First-principles data

| compound | symmetry | system | method | volume [Å³/atom] | experimental value |
|---|---|---|---|---|---|
| tetragonal VTaSe5 | I4mm, no. 107 | at 4 GPa | r2SCAN meta-GGA | 34 | - |
| orthorhombic Sb3B5N8 | Pmm2, no. 25 | - | rev-vdW-DF2 | 13 | - |
| B2 ZrRu | Pm-3m | at 2 GPa | GGA-PBE | 17 | ZrRu (Pm-3m) at ambient pressure: volume 17.16 Å³/atom (diffraction) |
| cubic ordered Cs0.25K0.75Cl | Pm-3m, no. 221 | -1.6% biaxial strain in the (001) plane | CHGNet 0.3.0 (machine-learned potential) | 35 | - |
| orthorhombic Ti2ZrPb3O9 | Pmm2, no. 25 | -1% biaxial strain in the (100) plane | PET-MAD-S 1.6 (machine-learned potential) | 13 | - |
| monoclinic TaHf6Si7 | C2/m, no. 12 | - | PET-OMat-S (machine-learned potential) | 19 | - |
| trigonal GaIn2SeS3 | P3m1, no. 156 | +4.5% uniaxial strain along [11-20] | r2SCAN+D3(BJ) | 25 | - |
| trigonal ordered Hg0.5Zn0.5O | P3m1, no. 156 | - | SevenNet-l3i5 (machine-learned potential) | 15 | - |
| trigonal B2AsSb | P3m1, no. 156 | - | PET-OMAD-S (machine-learned potential) | 16 | - |
| rhombohedral BiSb3Se2Te4 | R3m, no. 160 | -3% biaxial strain in the (0001) plane | PET-OMat-S+D3(BJ) (machine-learned potential) | 30 | - |
| α-GeTe | - | at 2 GPa | r2SCAN meta-GGA | 26 | GeTe (Fm-3m) at ambient pressure: volume 27.27 Å³/atom (diffraction) |
| YSc2N3 | Immm | - | r2SCAN meta-GGA | 13 | - |
| BiSb | R3m | - | DFT-LDA | 32 | - |
| trigonal W3TaS4Se4 | P3m1, no. 156 | -0.5% uniaxial strain along [1-100] | GFN1-xTB (tight binding) | 18 | - |
| orthorhombic Sn2PdAg5 | Pmm2, no. 25 | - | GGA-PBE | 19 | - |
| monoclinic Bi3Sb | Pm, no. 6 | +1.5% uniaxial strain along [001] | DFT-LDA | 34 | - |
| monoclinic Ni6Pd3Fe2Mn | Pm, no. 6 | -0.75% uniaxial strain along [001] | MACE-MPA-0 (machine-learned potential) | 13 | - |
| rhombohedral SnPbTe2 | R-3m, no. 166 | - | GGA-PBE | 34 | - |
| trigonal Hg3Cd2MgSe6 | P3m1, no. 156 | +3% uniaxial strain along [1-100] | GGA-PBEsol | 28 | - |
| cubic ordered Si0.625Ge0.375 | P-43m, no. 215 | - | GFN1-xTB (tight binding) | 23 | - |
| rhombohedral Li8GeO6 | R-3, no. 148 | +1.6% biaxial strain in the (0001) plane | rigid-ion Morse (force field) | 8 | unstrained Li8GeO6 (P63cm): volume 9.37 Å³/atom (diffraction) |
| cubic Al7Pt3 | Im-3m, no. 229 | -1% biaxial strain in the (110) plane | PET-MAD-S 1.6 (machine-learned potential) | 17 | - |
| L10 ZnNi | P4/mmm, no. 123 | +3% biaxial strain in the (001) plane | GGA-PBEsol | 11 | unstrained ZnNi (P4/mmm): volume 12.19 Å³/atom (diffraction) |
| orthorhombic Nb2O5 | Pmmn, no. 59 | - | GGA-PBEsol | 14 | Nb2O5 (C2/c): volume 11.91 Å³/atom (diffraction) |
| tetragonal Cd2Pd | I4/mcm, no. 140 | - | GGA-PBEsol | 19 | - |
| BAs | P63/mmc | - | rev-vdW-DF2 | 18 | BAs (F-43m): volume 13.63 Å³/atom (diffraction) |
| orthorhombic ZrHfSi2S8 | Pmm2, no. 25 | at 7.5 GPa | PET-OMat-S (machine-learned potential) | 19 | - |
| orthorhombic Nb2TaHfN4 | Pmm2, no. 25 | -1% biaxial strain in the (001) plane | DFT-LDA | 10 | - |
| hexagonal diamond Si | - | +3% biaxial strain in the (0001) plane | EDIP (force field) | 21 | unstrained Si (Fd-3m): volume 20.02 Å³/atom (diffraction) |
| tetragonal PbPt6Sb | P4/mmm, no. 123 | - | GGA-PBE | 17 | - |
| orthorhombic SnIn | Cmme, no. 67 | at 0.5 GPa | GGA-PBE | 28 | - |
| rhombohedral Al2NP | R3m, no. 160 | - | BLYP | 16 | - |